Computed values

DFT (PBEsol) run on Ni3Pd2Fe4Mn (P4mm) finished: total magnetic moment per atom = 1.74 μB/atom
PET-OMAD-S+D3(BJ) (machine-learned potential) run on Al2Ga3InN6 (P3m1), -0.75% biaxial strain in the (0001) plane finished: elastic strain energy = 1.591 meV per atom, half-trace of the in-plane stress tensor (compression negative) = -2.996 GPa
B3LYP run on Sb2OSe2 (P4/nmm), -1% uniaxial strain along [100] (remark: doubtful: the step to a band edge, which was taken from another method's bands, may not hold here) finished: computed E_gap = 0.61 eV
DFT (LDA) run on InGaPSb (C2/m) finished: heat of formation = 0.09 eV per atom
DFT (PBE) run on HgCaSTe (P4/mmm), at 1.5 GPa finished: mean Fermi velocity ⟨vF⟩ = 9.325 10⁵ m/s
DFT (PBEsol) run on Bi2GaIn (P-4m2) finished: calculated density = 7.195 g/cm3, mean nearest-neighbor separation = 2.797 Å, unit-cell parameter a = 4.611 Å, lattice parameter c = 6.539 Å, ⟨dNN⟩ (Bi site, 4-fold coordination) = 2.828 Å
DFT (PBEsol) run on InSbTe3, two-dimensional (2D) nanosheet, -1.5% biaxial strain in its plane finished: elastic strain energy = 3.786 meV per atom, average in-plane stress (tensile positive) = -1.202 N/m
PBE+D3(BJ) run on GaSbSeTe2 (R3m) finished: calculated density = 6.458 g/cm3, mean nearest-neighbor separation = 2.845 Å, unit-cell parameter a = 4.051 Å, lattice parameter c = 28.54 Å, ⟨dNN⟩ (Ga site, 6-fold coordination) = 2.791 Å
DFT (PBE) run on ZnSiO3 (R32), +3.6% uniaxial strain along [0001] finished: effective mass of electrons = 0.29 m_0
SevenNet-0 (machine-learned potential) run on AlGa2LuO6 (R3) finished: lowest zone-center optical phonon frequency (negative if imaginary) = 133.9 cm^-1
PET-OMat-S (machine-learned potential) run on HfSiC2 (R3m) finished: lowest zone-center optical phonon frequency (negative if imaginary) = 127.9 cm^-1
MS2 run on BiSbSe3, two-dimensional (2D) nanosheet finished: ionization potential = 5.62 eV
DFT (r2SCAN) run on PtAuSn2 (P-3m1) (remark: doubtful: it includes the strain energy of another functional's geometry) finished: heat of formation = -0.37 eV per atom
DFT (LDA) run on Nb4Te3SSe4, two-dimensional (2D) nanosheet, +3.2% uniaxial strain along a shortest lattice vector finished: mean nearest-neighbor separation = 2.565 Å, thickness t measured between outermost atomic centres = 3.521 Å, shortest Se–neighbor distance in the first coordination shell = 2.549 Å, maximum first-shell Se–neighbour separation r_max = 2.599 Å, in-plane lateral strain = -0.501 %
DFT (r2SCAN) run on MoW3S8 (P-6m2), at 6 GPa finished: computed minimum direct band gap = 1.786 eV [experiment: Mo0.25W0.75S2 (alloy, P63/mmc): optical gap 1.9 eV (1 layer, reflectance contrast at room temperature)]
DFT (PBEsol) run on SnGeO4 (Cmmm), +4.5% uniaxial strain along [100] finished: computed minimum direct band gap = 0.670 eV
MS2 run on MgLa (Pm-3m), on the lattice of LaHg finished: DOS near EF (about ±0.2 eV) = 0.919 states/eV per atom, mean Fermi velocity ⟨vF⟩ = 3.994 10⁵ m/s
DFT (PBE) run on Ca4ZnO5 (I4/mmm), +1.6% uniaxial strain along [001] finished: effective mass of electrons = 0.45 m_0
DFT (PBE) run on NiPt2Fe (Pmmm) finished: heat of formation = -0.20 eV per atom
DFT (PBEsol) run on In2Sc2YN5 (R-3m) finished: ε(0) = 45.5
DFT (PBEsol) run on NiAlCo2 (P-6m2) finished: DOS near EF (about ±0.2 eV) = 1.220 states/eV per atom, mean Fermi velocity ⟨vF⟩ = 1.881 10⁵ m/s, spin polarization near the Fermi level = -63.12 %, largest atomic spin magnetic moment = 1.411 Bohr magnetons
DFT (r2SCAN) run on Co2MoTi (Fm-3m) finished: DOS near EF (about ±0.2 eV) = 0.589 states/eV per atom, mean Fermi velocity ⟨vF⟩ = 3.449 10⁵ m/s, spin polarization near the Fermi level = 51.53 %, largest atomic spin magnetic moment = 1.650 Bohr magnetons
DFT (PBE) run on Zr3HfO8 (Amm2), -4.5% uniaxial strain along [001] finished: atomic volume = 11.1 A^3/atom
PET-MAD-S 1.6 (machine-learned potential) run on Al3Ga3Cd2 (P-4m2) (remark: without LO-TO splitting) finished: highest Γ-point phonon frequency = 219 cm^-1
PBE0@PBE run on AuCsSe (Cmcm), +2.25% biaxial strain in the (001) plane, other dimensions held finished: computed minimum direct band gap = 3.462 eV
PET-OMat-S (machine-learned potential) run on AlSb (F-43m) finished: atomic volume = 30.2 A^3/atom [experiment: volume 28.86 Å³/atom (diffraction)]
DFT (LDA) run on wurtzite BeTe (P63mc), +1.5% uniaxial strain along [11-20] finished: atomic volume = 21.6 A^3/atom
PET-MAD-S 1.6 (machine-learned potential) run on AlInAsSb (Pmm2), +0.5% biaxial strain in the (001) plane finished: atomic volume = 28.8 A^3/atom
DFT (LDA) run on MoTa5C6 (C2/m) finished: DOS near EF (about ±0.4 eV) = 0.338 states/eV per atom
PET-OMAD-S (machine-learned potential) run on W2MoSi6 (C222) finished: lowest zone-center optical phonon frequency (negative if imaginary) = 145.1 cm^-1
LAK run on NbTaN2 (P3m1) finished: DOS near EF (about ±0.2 eV) = 0.227 states/eV per atom, mean Fermi velocity ⟨vF⟩ = 3.200 10⁵ m/s
DFT (LDA) run on Ga5In2As7 (R3m), +2% biaxial strain in the (0001) plane, other dimensions held finished: elastic strain energy = 9.276 meV per atom, half-trace of the in-plane stress tensor (compression negative) = 2.978 GPa